First-principles data

Task: estimate the r2SCAN result for Ru4Y5Zn [P4/mmm].
Answer: states at the Fermi level 0.66 per eV per atom

Task: estimate the r2SCAN result for Ni6Pt2V [C2/m].
Answer: plasma frequency 3.73 eV, rms Fermi velocity 2.66 ×10⁵ m/s, resistivity times mean free path 10.9 ×10⁻¹⁶ Ω m², lowest plasma frequency 3.32 eV, highest plasma frequency 4.03 eV and resistivity times mean free path along best axis 9.63 ×10⁻¹⁶ Ω m²

Task: estimate the r2SCAN result for Ag6SeTe2 [C2/m].
Answer: mean Bader basin volume (Ag) 21.1 Å³, mean Bader basin volume (Te) 30.3 Å³ and mean Bader basin volume (Se) 25.0 Å³

Task: estimate the r2SCAN result for Pt8Rh [I4/mmm].
Answer: absorption of a small sphere in water (400 to 700 nm) 11 μm²/μm³ and absorption of a small sphere in water (700 to 1350 nm) 2.2 μm²/μm³

Q: What does r2SCAN+rVV10 give for 2H-MoSe2?
A: The elastic constant (C11) is 185 GPa, the elastic constant (C12) is 46.0 GPa, the elastic constant (C13) is 11.4 GPa, the elastic constant (C33) is 48.0 GPa and the elastic constant (C44) is 15.5 GPa.
In experiments on it, the C11 is 191 GPa (single crystal, micro-Brillouin light scattering), the C12 is 49 GPa (single crystal, micro-Brillouin light scattering), the C33 is 54.9 GPa (femtosecond pump-probe) and the C44 is 17.75 GPa (Raman spectroscopy).

Task: estimate the r2SCAN result for AmNaO6SrW [Cm].
Answer: electron density of states mass 9.0 m_e, effective density of conduction states at 300 K 6.7e+20 per cm³, distance to the next conduction band of its spin 1.57 eV, distance to the conduction bottom of the other spin 1.62 eV, hole mass 7.6 m_e and hole density of states mass 6.5 m_e

Q: What does r2SCAN shifted to the HSE06 gap give for CaO6Pb2Ra3 [P-3m1]?
A: The onset of direct absorption at 1 per μm is 3.48 eV, the calculated onset above band gap is 0.39 eV, the onset of direct absorption at 10 per μm is 3.65 eV, the direct absorption at 589 nm is 0.00 per μm and the efficiency of an ideal solar cell 0.5 μm thick by direct absorption is 1.2 %.

Task: estimate the r2SCAN+U+rVV10 result for Cl6CsMgMn [C2].
Answer: calculated least direct gap 0.83 eV

Task: estimate the r2SCAN result for V7Ge [Pm-3].
Answer: shear modulus 92.1 GPa, Young's modulus 239 GPa, Poisson ratio 0.30, density 6.69 g/cm³, hydrostatic bulk modulus 194 GPa and universal anisotropy index 0.00

Q: What does r2SCAN give for OP2S3Sc6 [C2/m]?
A: The elastic constant (C44) is 99.8 GPa, the elastic constant (C55) is 65.6 GPa, the elastic constant (C66) is 61.2 GPa, the elastic constant (C15) is 12.5 GPa, the elastic constant (C25) is -8.4 GPa and the elastic constant (C35) is -8.3 GPa.

Q: What does r2SCAN give for MnOSSr [Pnma]?
A: The energy of formation is -2.2 eV per atom.

Task: estimate the r2SCAN result for GeNi3 [Pmmn].
Answer: plasma frequency 4.61 eV, rms Fermi velocity 3.99 ×10⁵ m/s, resistivity times mean free path 9.52 ×10⁻¹⁶ Ω m², lowest plasma frequency 4.09 eV, highest plasma frequency 5.02 eV and resistivity times mean free path along best axis 7.98 ×10⁻¹⁶ Ω m²

Task: estimate the r2SCAN result for Mg2Na3S6Sb [C2/m].
Answer: gap slope with pressure 3.9 meV/GPa, calculated gap slope with log volume -0.19 eV, calculated least direct gap slope with log volume -0.97 eV and hydrostatic bulk modulus 49.2 GPa

Q: What does r2SCAN give for BaAg2Nb2O7 [Imm2]?
A: The elastic constant (C11) is 308 GPa, the elastic constant (C12) is 111 GPa, the elastic constant (C13) is 86.5 GPa, the elastic constant (C22) is 197 GPa, the elastic constant (C23) is 82.6 GPa and the elastic constant (C33) is 131 GPa.

Q: What does r2SCAN give for PdRhTi4 [Cmmm]?
A: The nearest neighbours (Ti–Pd) is 2.70 Å and the nearest neighbours (Ti–Rh) is 2.70 Å.

Task: estimate the r2SCAN+rVV10 result for La4P2TeSe [P2/m].
Answer: field gradient Vzz (Te) 0.65 ×10²¹ V/m², field gradient's asymmetry (Te) 0.48, field gradient Vzz (Se) -0.50 ×10²¹ V/m² and field gradient's asymmetry (Se) 0.41

Q: What does r2SCAN give for La2RuZn [P2_1/m]?
A: The energy of formation is -0.3 eV per atom.

Task: estimate the r2SCAN+rVV10 result for Cs3FRb [P2_1/c].
Answer: electrons per atom (filled shells, Cs 5p) 6.0, band centre from the Fermi level (filled shells, Cs 5p) -10.86 eV, electrons per atom (filled shells, Rb 4p) 6.0, band centre from the Fermi level (filled shells, Rb 4p) -13.65 eV, electrons per atom (filled shells, F 2p) 5.9 and band centre from the Fermi level (filled shells, F 2p) -5.52 eV

Q: What does r2SCAN+U give for O24Ti15V [P1]?
A: The net moment is 0.0 μB per atom.

Q: What does HSE06 give for CuSbSe [Pnma]?
A: The calculated least direct gap is 0.57 eV, the calculated band gap with spin-orbit coupling is 0.35 eV and the calculated least direct gap with spin-orbit coupling is 0.43 eV.

Q: What does r2SCAN give for InNbNiS3 [Cmcm]?
A: The elastic constant (C11) is 137 GPa, the elastic constant (C12) is 27.0 GPa, the elastic constant (C13) is 20.5 GPa, the elastic constant (C22) is 49.4 GPa, the elastic constant (C23) is 12.9 GPa and the elastic constant (C33) is 175 GPa.

Q: What does r2SCAN give for AlCu4Sc [F-43m]?
A: The interband ε2 (3 eV) is 12 and the interband ε2 (5 eV) is 9.3.

Task: estimate the r2SCAN+rVV10 shifted to the HSE06 gap result for Cl7Fr2P [Fm-3m].
Answer: direct absorption at 589 nm 0.00 per μm and efficiency of an ideal solar cell 0.5 μm thick by direct absorption 12.0 %

Q: What does r2SCAN+U give for CsLiO3Pu [P2_1/m]?
A: The energy above hull is 4 meV/atom and the density is 6.62 g/cm³.